At the HSE06@PBE level, rhombohedral LiHNb2O6 [#146] shows a calculated Eg of 4.93 eV.
According to r2SCAN, PtNiSi2 [Pmn21] (+2.4% uniaxial strain along [100]) has a calculated Eg of 0.00 eV.
As measured, NaNbO3 (perovskite, Pbcm) has a band gap of 3.3 eV. At the LDA level, N-phase NaNbO3 shows a calculated Eg of 2.56 eV.
At the LDA level, cubic Ba4TiSn3O12 [#229] shows a calculated Eg of 1.60 eV.
At the r2SCAN+rVV10 level, rhombohedral CoNiSi4 [#166] ((0001) plane strained biaxially by -2.4%, remaining dimensions unchanged) shows a calculated Eg of 0.00 eV.
Measurements on CdS (F-43m) find a band gap of 2.42 eV (sphalerite, 298 K). At the GW (G0W0 from PBE) level, zinc-blende CdS shows a calculated Eg of 1.94 eV.
According to LDA, RbCdSb [P4/nmm] (+2.4% biaxial strain in the (001) plane, other dimensions held) has a calculated Eg of 0.00 eV.
As measured, MgZn3O4 (alloy, P63mc) has a band gap of 3.83 eV (film, optical absorption). At the HSE06@PBE level, monoclinic MgZn3O4 [#8] shows a calculated Eg of 3.12 eV.
According to PBEsol, AuAgSe [Pmmm] (at 15 GPa) has a calculated Eg of 0.00 eV.
According to PBE, monoclinic Rb3GaO3 [#12] has a calculated Eg of 2.70 eV.
At the PBEsol level, trigonal Mo3WS5Se3 [#156] (biaxial ε∥ = -1.6%, (0001) plane) shows a calculated Eg of 0.57 eV.
According to HSE06@PBE, trigonal In2GaAlN4 [#156] has a calculated Eg of 1.51 eV.
At the LDA level, tetragonal BiF5 [#87] shows a calculated Eg of 1.86 eV.
Experimentally, GaPO4 (P3121) has a band gap of 7.1 eV. At the PBE level, tetragonal GaPO4 [#82] shows a calculated Eg of 4.64 eV.
According to rSCAN, a nanosheet of Ge2TeSe (uniaxial strain εxx = +1%, x ∥ shortest lattice vector) has a calculated Eg of 0.94 eV.
According to r2SCAN+rVV10, tetragonal ScPb2SbO6 [#123] (biaxial ε∥ = +2.4%, (100) plane) has a calculated Eg of 2.57 eV.
Experimentally, SnS1.25Se0.75 (alloy, P-3m1) at ambient pressure has an optical gap of 1.71 eV (300 K, piezoreflectance). According to LDA, monoclinic Sn4S5Se3 [#8] (at a pressure of 4 GPa) (remark: doubtful: the gap is so narrow that the bands may be crossed or inverted) has a calculated Eg of 0.13 eV.
In experiments on unstrained HfSiO4 (amorphous), the band gap is 6.0 eV. According to PBE0@PBE, HfSiO4 [Cmmm] (-3% biaxial strain in the (001) plane) has a calculated Eg of 4.68 eV.
In experiments on HfO2 (monoclinic, P21/c), the band gap is 6.0 eV (approximate). At the GW (G0W0 from PBEsol) level, polar orthorhombic HfO2 [#29] shows a calculated Eg of 6.12 eV.
According to LDA, hexagonal K5AgS3 [#189] (biaxial ε∥ = +3%, (0001) plane) has a calculated Eg of 1.10 eV.
According to PW91, trigonal SnSi5C6 [#156] (biaxial ε∥ = +1.5%, (0001) plane) has a calculated Eg of 0.95 eV.
According to PBE0@PBE, orthorhombic InAl2N3 [#36] (biaxial ε∥ = +2%, (001) plane) has a calculated Eg of 3.84 eV.
According to PBE+D3, In2GaAlSb4 [Pmm2] (-1.5% uniaxial strain along [010]) (remark: doubtful: the gap is so narrow that the bands may be crossed or inverted) has a calculated Eg of 0.03 eV.
In the lab, unstrained AlN (hexagonal, P63mc) shows a band gap of 6.28 eV (0 K). According to PBE, wurtzite AlN [P63mc] (+3% uniaxial strain along [11-20], other dimensions held) has a calculated Eg of 3.85 eV.